Calculated properties

* wurtzite GaAs (space group P63mc), +1.5% biaxial strain in the (11-20) plane: HSE06 average volume per atom 23.5 Å³ per atom; vs experiment: unstrained GaAs (F-43m): volume = 22.59 Å³/atom (diffraction)
* RuRh2Pt (space group I-4m2, #119), +0.5% strain applied along the [001] axis: rev-vdW-DF2 average volume per atom 14.3 Å³ per atom
* AgNaSn2Cl6 (space group R3, #146): r²SCAN average volume per atom 29.5 Å³ per atom
* Sc2As (space group P-62m, #189): r²SCAN average volume per atom 19.9 Å³ per atom
* TiTaWGa (space group F-43m, #216): SCAN+rVV10 average volume per atom 15.9 Å³ per atom
* RbNbCl6 (space group R-3, #148), at a pressure of 8 GPa: CHGNet 0.3.0 (machine-learned potential) average volume per atom 22.1 Å³ per atom
* Ti2W5 (space group R-3m, #166): OFR2 average volume per atom 15.7 Å³ per atom
* Ga3AlAs2Bi2 (space group Cmm2, #35): PBEsol average volume per atom 27.0 Å³ per atom
* InAl2N2P (space group Cm, #8): SevenNet-l3i5 (machine-learned potential) average volume per atom 15.3 Å³ per atom
* MgCu2Ga2S5 (space group Cm, #8): PBEsol average volume per atom 19.1 Å³ per atom
* PdSi (space group P4/nmm, #129): r²SCAN average volume per atom 14.2 Å³ per atom; vs experiment: PdSi (Pnma): volume = 14.65 Å³/atom (diffraction)
* Y3GaC (space group Pm-3m, #221): HSE06 average volume per atom 22.8 Å³ per atom